monoclinic In2GeSiO7 (space group Cm, no. 8), F_O center (site 3 of 5), sublattice concentration 1/21
functional: GGA-PBEsol
computed largest E_g near the Fermi energy: 2.248 eV
computed E_gap (HOMO-LUMO): 0.000 eV

PtTe2, P substituting for Te in a sheet, 7.14% P
functional: r²SCAN
computed largest E_g near the Fermi energy: 0.347 eV
computed E_gap (HOMO-LUMO): 0.220 eV

tetragonal SrCaPBr (space group P4/mmm, no. 123), neutral Ca_Sr center, 32 atoms/cell
functional: HSE03
computed largest E_g near the Fermi energy: 0.311 eV
computed E_gap (HOMO-LUMO): 0.311 eV

chalcopyrite copper gallium diselenide (space group I-42d, no. 122), Pb_Cu center, biaxial ε_∥ = +0.75% on (001), doping level 1/8
functional: revPBE
computed largest E_g near the Fermi energy: 0.338 eV
computed E_gap (HOMO-LUMO): 0.000 eV
measured: undoped CuGaSe2 (chalcopyrite, I-42d): band gap 1.7 eV (direct)

Sn2GeSeTe2 (space group P3m1)
functional: SCAN
computed largest E_g near the Fermi energy: 0.220 eV
computed E_gap (HOMO-LUMO): 0.220 eV

monoclinic GeSi2N4 (space group Pm, no. 6), C_N center (site 5 of 8), sublattice concentration 1/16
functional: HSE06@PBE
computed largest E_g near the Fermi energy: 2.580 eV
computed E_gap (HOMO-LUMO): 1.903 eV
total spin magnetic moment of the cell: 1 μB
largest single-site spin moment (m_max): 0.237 μB

diamond (carbon)
functional: AM05
computed largest E_g near the Fermi energy: 4.141 eV
computed E_gap (HOMO-LUMO): 4.141 eV
measured: band gap 5.5 eV (diamond, 298 K)

monoclinic SiGe5N8 (space group Pm, no. 6)
functional: vdW-DF-cx
computed largest E_g near the Fermi energy: 2.726 eV
computed E_gap (HOMO-LUMO): 2.726 eV

AgIO3 (space group P63), W substituting for I, 25% W
functional: GGA-PBEsol
computed largest E_g near the Fermi energy: 1.226 eV
computed E_gap (HOMO-LUMO): 0.000 eV
measured: undoped AgIO3 (Pca21): band gap 3.4 eV (approximate value)

rhombohedral Sc2GaAlO6 (space group R3, no. 146), Zr_Sc center (site 2 of 2), sublattice concentration 1/8
functional: PBE0
remark: doubtful: the moment doesn't fit the electron count, so bands are partly filled on this k-mesh
computed largest E_g near the Fermi energy: 5.988 eV
computed E_gap (HOMO-LUMO): 0.000 eV
total spin magnetic moment of the cell: 0.750 μB
largest single-site spin moment (m_max): 0.250 μB

ZnO (space group F-43m), N substituting for O, 12.5% N
functional: TPSS
computed largest E_g near the Fermi energy: 0.633 eV
computed E_gap (HOMO-LUMO): 0.000 eV
measured: undoped ZnO (zinc blende, F-43m): band gap 3.27 eV

Ge5Si (space group P3m1)
functional: HSE06@PBE
computed largest E_g near the Fermi energy: 0.971 eV
computed E_gap (HOMO-LUMO): 0.971 eV

rutile germanium dioxide
functional: DFT-LDA
computed largest E_g near the Fermi energy: 1.980 eV
computed E_gap (HOMO-LUMO): 1.980 eV
measured: band gap 4.68 eV (rutile)

tetragonal Ba2ZrSnO6 (space group P4/mmm, no. 123), neutral V_O center (next to 2 Sn), 30 atoms/cell
functional: PBE0@PBE
computed largest E_g near the Fermi energy: 2.109 eV
computed E_gap (HOMO-LUMO): 2.109 eV
measured: undoped BaZr0.5Sn0.5O3 (alloy, Pm-3m): band gap 4.2 eV (UV-vis diffuse reflectance at room temperature)

titanium dioxide-II (space group Pbcn, no. 60)
functional: r²SCAN
computed largest E_g near the Fermi energy: 3.016 eV
computed E_gap (HOMO-LUMO): 3.016 eV
measured: TiO2 (Pbcn): band gap 3.18 eV (powder, nanostructure, valence-loss EELS and UV-VIS diffuse reflectance)

hexagonal WSeTe (space group P63mc, no. 186)
functional: HSE06@PBE
computed largest E_g near the Fermi energy: 1.200 eV
computed E_gap (HOMO-LUMO): 1.200 eV

BiSb3Se2Te4, neutral V_Se center (next to 1 Bi and 5 Sb) in a sheet, 20 atoms/cell
functional: HSEsol
remark: doubtful
computed largest E_g near the Fermi energy: 0.523 eV

orthorhombic BaSrF4 (space group Pmn21, no. 31)
functional: HSE06@PBE
computed largest E_g near the Fermi energy: 8.858 eV
computed E_gap (HOMO-LUMO): 8.858 eV

calcite-type gallium borate
functional: HSE
computed largest E_g near the Fermi energy: 5.733 eV
computed E_gap (HOMO-LUMO): 5.733 eV

SnGeSe2 (space group Pmc21), under -0.5% of biaxial strain in the (001) plane (on the ordered crystal's own axes)
functional: r²SCAN
computed largest E_g near the Fermi energy: 0.755 eV
computed E_gap (HOMO-LUMO): 0.755 eV

trigonal MgZn5O6 (space group P31m, no. 157)
functional: PBE+D3(BJ)
computed largest E_g near the Fermi energy: 1.347 eV
computed E_gap (HOMO-LUMO): 1.347 eV

Al2TaNbN4O2 (space group P1), C substituting for N (site 2 of 4), 25% C
functional: revTPSS
computed largest E_g near the Fermi energy: 1.065 eV
computed E_gap (HOMO-LUMO): 1.040 eV

orthorhombic TiSi2O6 (space group C222, no. 21), neutral V_Ti center, 36 atoms/cell
functional: GGA-PBE
computed largest E_g near the Fermi energy: 3.228 eV
computed E_gap (HOMO-LUMO): 0.244 eV

monoclinic SnGeSi4N8 (space group Pm, no. 6), neutral Sn_Si center (site 1 of 4), 28 atoms/cell
functional: HSE
computed largest E_g near the Fermi energy: 4.126 eV
computed E_gap (HOMO-LUMO): 4.126 eV